DFT results

orthorhombic AgNCO (Cmcm), +0.8% biaxial strain in the (010) plane by r²SCAN+D3(BJ) → calculated band gap 2.31 eV; vs observed: unstrained AgNCO (Cmcm): optical gap = 4.0 eV (optical)
rhombohedral NaGdSe2 (R-3m), -2.4% biaxial strain in the (0001) plane, other dimensions held by HSE → lowest ω_opt(Γ) (< 0 if imaginary) 114.2 cm^-1
tetragonal ordered Ba0.8Ca0.2Te (I4/mmm), +1.6% biaxial strain in the (110) plane by GGA-PBEsol → total energy per atom referenced to zero strain 5.219 meV atom⁻¹, half-trace of the in-plane stress tensor (compression negative) 1.251 GPa
tetragonal RbLiSe (P4/nmm), on the lattice of KLiSe by GGA-PBEsol → bulk modulus B 35 GPa
monoclinic Hf6TaNbAl4 (C2/m) by GGA-PBEsol → density of states within about 0.4 eV of the Fermi energy 0.782 states/eV per atom, arithmetic mean of the Voigt and Reuss shear moduli 62.82 GPa, Young's modulus E in the Hill approximation 162.4 GPa, maximum phonon frequency at Γ (simulation cell) 315.9 cm^-1, energy relative to the composition-weighted average of Hf3NbAl2 and Hf3TaAl2 in their P-3m1 forms -0.164 meV atom⁻¹, Poisson's ratio (Hill) 0.293
AuAsO4 (C2/c), on the lattice of AuPO4 by HSE06+BSE → lowest direct exciton binding energy 1.901 eV
tetragonal HfZr2Cu (P4/mmm), on the lattice of HfZr2Ag by HISS → calculated band gap 0.00 eV
tetragonal PbGe2Si5 (I-42m) by PET-OMAD-S (machine-learned potential) (remark: without LO-TO splitting) → top zone-centre optical mode 473 cm^-1
Ni5Au (P4/mmm) by GGA-PBEsol → ΔE_f 0.09 eV atom⁻¹
orthorhombic ordered PbGe0.25Sn0.75 (Amm2) by r²SCAN → calculated band gap 0.00 eV
monoclinic In2Ga2AsSbP2 (Pm), at 0.5 GPa by HSE → longest Ga bond length in the first coordination shell 2.597 Å, volume strain ε_V -0.751 %
tetragonal Li2TlAlSe4 (I-4), -1% biaxial strain in the (001) plane by r²SCAN → calculated band gap 1.88 eV